Calculated properties

DFT-PBE predicts that orthorhombic MnP (001) (film 11.7 angstroms in thickness) has a WF of 4.94 eV.

MACE-MPA-0 (machine-learned potential) predicts that ferroelectric LiNbO3 has an average volume per atom of 11.2 Å³ per atom. Measurements on it find a volume of 10.62 Å³/atom (293 K, diffraction).